PET-OMAD-S (machine-learned potential) run on trigonal B2NP in P3m1 finished: second-order elastic constant C44 = 156.3 GPa, isotropic Poisson ratio (VRH) = 0.199, estimated Vickers hardness (empirical correlation) = 24.30 GPa, longitudinal acoustic velocity (polycrystalline average) = 11.59 km/s, transverse acoustic velocity vT in polycrystalline form = 7.104 km/s, θD from elastic constants = 1136 K
GGA-PBEsol run on half-Heusler zirconium nickel stannide in F-43m finished: hole effective mass mh* harmonically averaged over directions = 0.620 m0, Hill shear modulus = 79.76 GPa, VRH-averaged elastic modulus E = 199.9 GPa, second-order elastic constant C11 = 258.4 GPa, second-order elastic constant C12 = 72.95 GPa, second-order elastic constant C44 = 72.11 GPa; vs experiment: shear modulus 75.1 GPa (half-Heusler, isotropic polycrystal, printed as c44, RUS), Young's modulus 214 GPa (half-Heusler, polycrystal, RUS)
GGA-PBEsol run on zinc-blende indium(III) phosphide in F-43m, +1% strain applied along the [111] axis (remark: without LO-TO splitting) finished: highest optical phonon frequency at Γ = 295 1/cm; vs experiment: unstrained InP (zinc blende (B3), F-43m): highest zone-centre phonon 306.9 cm⁻¹ (confocal micro-Raman)
rev-vdW-DF2 run on tetragonal CdTi in P4/nmm, ε_biax = +1% in the (001) plane (remark: doubtful) finished: E_strain = 1.394 meV/atom
GGA-PBEsol run on delta-AuSn in P63/mmc, at 6 GPa finished: 300 K lattice-scattering resistivity in the basal plane = 9.392 μΩ·cm, ρph(300 K) along c = 12.54 μΩ·cm, electron-phonon coupling parameter = 0.461, electron mean free path λ (300 K) = 10.96 nm; vs experiment: AuSn (nickel arsenide structure, P63/mmc) at ambient pressure: resistivity 10 μΩ cm (298 K, approximate)
PET-OMAD-S (machine-learned potential) run on Rb2PdC2 in P-3m1 finished: compression modulus = 34 GPa
GGA-PBEsol run on GaBSb2 in P-4m2 finished: Hill shear modulus = 42.96 GPa, VRH-averaged elastic modulus E = 107.5 GPa, second-order elastic constant C11 = 128.3 GPa, second-order elastic constant C12 = 37.61 GPa, second-order elastic constant C13 = 47.51 GPa, second-order elastic constant C33 = 126.0 GPa
LDA (VWN) run on TaRuRhAl in P4mm finished: density of states within about 0.2 eV of the Fermi energy = 0.603 states/eV per atom, average electron speed at the Fermi level = 4.320 10⁵ m/s